DFT-r2SCAN gives tetragonal TiNb$_2$CN$_2$ in I4mm, No. 107 a density of states N(E) averaged over approximately E$_F$ ± 0.2 eV of 0.385 states/eV per atom.

DFT-PBE gives In3SbAs2 in Imm2 a formation energy of -0.2 eV atom⁻¹.

DFT-PBEsol predicts that cubic ZnS in F$\bar{4}$3m, No. 216 (using the ZnSe cell parameters) has an average distance from each atom to its closest neighbor of 2.440 Å and an average distance from the S site to its 4 nearest neighbors of 2.440 Å.

DFT-PBE predicts that tetragonal CoNiZnSn in P4mm, No. 99 (+1.2% (001) biaxial strain) has a magnetic moment per atom of 0.2 μB per atom.

MACE-MPA-0 (machine-learned potential) predicts that rock-salt VO in Fm-3m (+3% biaxial strain in the (110) plane) has a mean atomic volume of 11 Å³ per atom. Experiment gives unstrained VO (Fm-3m) a volume of 8.57 Å³/atom (diffraction).

DFT-r2SCAN predicts that antiperovskite La$_3$InN in Pm$\bar{3}$m, No. 221 has a mean atomic volume of 27 Å³ per atom. Experimentally, it has a volume of 26.96 Å³/atom (diffraction).

DFT-PBEsol gives trigonal GeSi$_2$C$_2$Sn in P3m1, No. 156 an a of 3.489 Å, a cell parameter along the c axis of 8.763 Å, a D$_{calc}$ of 4.880 g/cm3 and an average distance from each atom to its closest neighbor of 1.995 Å.

DFT-PBE predicts that Ta3SiC4 in P-43m has a mean atomic volume of 13 Å³ per atom.